According to GGA-PBEsol, InGaAlP3 (space group P3m1) has a formation energy of -0.37 eV atom⁻¹.

At the r2SCAN+rVV10 level, FeBi (space group Cmcm) (remark: not the ground state; doubtful: it includes the strain energy of another functional's geometry) shows a formation energy of 0.44 eV atom⁻¹.

According to r²SCAN, ordered Mg$_{0.5}$Zn$_{0.5}$Ga$_2$O$_4$ (space group F$\bar{4}$3m, cubic) has a formation energy of -2.23 eV atom⁻¹.

At the r²SCAN level, Al$_2$Zn$_3$O$_6$ (space group R3m, rhombohedral) (remark: doubtful: it includes the strain energy of another functional's geometry) shows a formation energy of -2.36 eV atom⁻¹.

At the SevenNet-0 (machine-learned potential) level, molybdenum monoarsenide (space group P6$_3$/mmc, hexagonal) shows a formation energy of -0.24 eV atom⁻¹.

At the GGA-PBE level, Sr2Pt5Zn5 (space group Amm2) (remark: doubtful: it includes the strain energy of another functional's geometry) shows a formation energy of -0.60 eV atom⁻¹.

According to rev-vdW-DF2, Sn5Mg3O8 (space group P4mm) has a formation energy of -1.82 eV atom⁻¹.

At the GGA-PBEsol level, ZnPbS$_2$ (space group P3m1, trigonal) shows a formation energy of -0.49 eV atom⁻¹.

According to optB88-vdW, ReMo$_3$S$_5$Se$_3$ (space group P3m1, trigonal) (remark: doubtful: it includes the strain energy of another functional's geometry) has a formation energy of -0.77 eV atom⁻¹.

According to GGA-PBE, ordered InGa$_{0.5}$Al$_{0.5}$Se$_3$ (space group Cm, monoclinic) (remark: doubtful: it includes the strain energy of another functional's geometry) has a formation energy of -0.51 eV atom⁻¹.

According to GGA-PBEsol, CuIrV$_2$Sc$_2$ (space group P4/mmm, tetragonal) has a formation energy of -0.16 eV atom⁻¹.

According to LDA, ordered MoS$_{0.5}$SeTe$_{0.5}$ (space group P3m1, trigonal) (ordered P3m1 structure with 4% unlike-atom pairs) (remark: doubtful: it includes the strain energy of another functional's geometry) has a formation energy of -0.65 eV atom⁻¹.

At the r²SCAN level, Zn$_6$S$_4$SeTe (space group P3m1, trigonal) (remark: doubtful: it includes the strain energy of another functional's geometry) shows a formation energy of -0.84 eV atom⁻¹.

At the GGA-PBEsol level, GePbCSn (space group P3m1, trigonal) shows a formation energy of 0.67 eV atom⁻¹.

According to WC, Zn$_5$CuO$_6$ (space group P3m1, trigonal) (remark: doubtful: it includes the strain energy of another functional's geometry) has a formation energy of -1.26 eV atom⁻¹.

According to GGA-PBE, SnMg$_3$O (space group Pm$\bar{3}$m, cubic) has a formation energy of -1.03 eV atom⁻¹.

According to GGA-PBE, GaCuAsCl (space group I2$_1$2$_1$2$_1$, orthorhombic) has a formation energy of -0.27 eV atom⁻¹.

According to GGA-PBE, AlGa$_3$In$_2$As$_6$ (space group Cm, monoclinic) has a formation energy of -0.32 eV atom⁻¹.

Experiment gives FePt (P4/mmm) a formation enthalpy of -46 kJ/mol (high-temperature direct synthesis calorimetry). According to PET-OMat-S (machine-learned potential), FePt (space group Pm$\bar{3}$m, cubic) (remark: not the ground state) has a formation energy of -0.06 eV atom⁻¹.

At the GGA-PBEsol level, AlGaP2 (space group P3m1) shows a formation energy of -0.49 eV atom⁻¹.

At the GGA-PBE level, CdCaAsCl (space group P$\bar{6}$m2, hexagonal) (remark: doubtful: it includes the strain energy of another functional's geometry) shows a formation energy of -1.09 eV atom⁻¹.

At the GGA-PBEsol level, Hg$_3$S$_2$Se (space group Cm, monoclinic) shows a formation energy of -0.20 eV atom⁻¹.

According to GGA-PBEsol, SiGe (space group P3m1) has a formation energy of 0.02 eV atom⁻¹.

According to LDA, Pb$_3$Ge$_5$ (space group P3m1, trigonal) (remark: doubtful: it includes the strain energy of another functional's geometry) has a formation energy of 0.26 eV atom⁻¹.

According to MACE-MPA-0 (machine-learned potential), SnCSi$_2$O$_8$ (space group Pmmm, orthorhombic) has a formation energy of -1.43 eV atom⁻¹.

According to GGA-PBEsol, Hf2GeSiO8 (space group P3m1) has a formation energy of -2.65 eV atom⁻¹.

According to LAK, AlCoIrTi (space group Pmmm, orthorhombic) (remark: doubtful: it includes the strain energy of another functional's geometry) has a formation energy of -0.80 eV atom⁻¹.

According to LDA, tantalum diselenide (space group P6$_3$/mmc, hexagonal) (remark: doubtful: it includes the strain energy of another functional's geometry) has a formation energy of -0.84 eV atom⁻¹.

At the GGA-PBEsol level, In$_3$CuAs$_2$Se$_2$ (space group P$\bar{4}$m2, tetragonal) shows a formation energy of -0.29 eV atom⁻¹.

According to r2SCAN+D3(BJ), Y3Ti3Al2C2 (space group P4mm) has a formation energy of -0.42 eV atom⁻¹.

In experiments on Co2MnSi (Fm-3m), the formation enthalpy is -169 kJ/mol (at 298 K, by direct synthesis calorimetry). At the GGA-PBEsol level, Heusler Co$_2$MnSi (space group Fm$\bar{3}$m, cubic) shows a formation energy of -0.46 eV atom⁻¹.

At the PET-MAD-S 1.6 (machine-learned potential) level, Zn$_3$MgHg$_2$Se$_6$ (space group Cc, monoclinic) shows a formation energy of -0.76 eV atom⁻¹.